Simulation summary

Task: estimate the PET-MAD-S 1.6 (machine-learned potential) result for TlInAsBr (Fmmm, No. 69) ((001) in-plane biaxial strain of +1.5%).
Answer: energy relative to the unstrained cell 2.219 meV/atom and mean in-plane stress, positive in tension 0.804 GPa

Q: What does GGA-PBE give for an atomically thin sheet of ordered WS$_{0.5}$Se$_{1.5}$?
A: The electron effective mass is 0.36 electron masses.

Q: What does GGA-PBEsol give for tetragonal YOCl (remark: without LO-TO splitting)?
A: The highest zone-center phonon is 520 cm⁻¹.

Task: estimate the WC result for Sr$_{2}$ZrTiO$_{6}$ (strontium zirconium titanium oxide) (P4mm, No. 99) (remark: doubtful: it includes the strain energy of another functional's geometry).
Answer: formation energy -3.27 eV per atom

Q: What does MS2 give for Sn$_{2}$GeTe$_{3}$ (P-3m1, No. 164) ((0001) in-plane biaxial strain of +2%)?
A: The mean in-plane stress, positive in tension is 0.695 GPa.

As measured, CdSe (P63mc) has a bulk modulus of 53 GPa (wurtzite).
Task: estimate the GGA-PBE result for wurtzite CdSe (P6$_{3}$mc, No. 186).
Answer: bulk modulus 45 GPa

Task: estimate the GGA-PBE result for PbSi$_{4}$C$_{5}$ (R3m, No. 160) (remark: without LO-TO splitting).
Answer: highest zone-center phonon 906 cm⁻¹

Task: estimate the r2SCAN meta-GGA result for Li5In4 (P-3m1).
Answer: volume 19.2 Å³ per atom

Task: estimate the PBE+U result for Ca$_{3}$TbNiO$_{6}$ (calcium terbium nickel oxide) (R-3c, No. 167) (remark: 4f levels left out).
Answer: calculated gap between filled and empty bands at the mesh's k-points, which can be wider than the band gap (0 if under 0.1 eV) 0.00 eV

Task: estimate the rev-vdW-DF2 result for In$_{2}$BP$_{3}$ (P3m1, No. 156).
Answer: density of states within about 0.2 eV of the Fermi level 0.030 states/eV per atom

Task: estimate the GGA-PBE result for TlPbI$_{3}$ (thallium lead iodide) (Pm-3m, No. 221).
Answer: formation energy -0.65 eV per atom

Task: estimate the mBJ result for layered Li$_{2}$MnO$_{3}$ ((001) in-plane biaxial strain of +3%) (remark: doubtful: the k-points may have missed a band edge, or a crossing of bands).
Answer: electron effective mass 4.45 electron masses